Simulation summary

## NbRh3 (Pm-3m)
MACE-MPA-0 (machine-learned potential) results
volume: 15.0 Å³/atom
experimental value: volume 14.43 Å³/atom (diffraction)

## Pd₁₀Pt₂AsP (I4/mmm)
PET-MAD-S 1.6 (machine-learned potential) results
volume: 15.4 Å³/atom

## Ru₄Ta₃Sc (P4/mmm)
GGA-PBEsol results
volume: 15.5 Å³/atom

## FeNb₃ (P4/mmm)
GGA-PBEsol results
volume: 15.5 Å³/atom

## KCsSe (P4/nmm)
r²SCAN results
volume: 40.1 Å³/atom

## Zn₄Ag₄Li (I4/mmm)
r2SCAN+SOC results
volume: 15.3 Å³/atom

## VHfGe (Fmmm)
MACE-MPA-0 (machine-learned potential) results
volume: 16.7 Å³/atom

## ordered Na₀.₆₂₅Li₀.₃₇₅ (Im3̄m)
GGA-PBEsol results
volume: 30.3 Å³/atom

## Cu₂TlCsCl₄ (I222)
HSE results
volume: 33.1 Å³/atom

## InLaSe₂ (R3̄m)
HSE results
volume: 31.9 Å³/atom

## Sc4Zn6SiGe (Fmm2)
PET-MAD-S 1.6 (machine-learned potential) results
volume: 17.0 Å³/atom

## VTi₃C₂N₂ (Cm)
MACE-MPA-0 (machine-learned potential) results
volume: 9.6 Å³/atom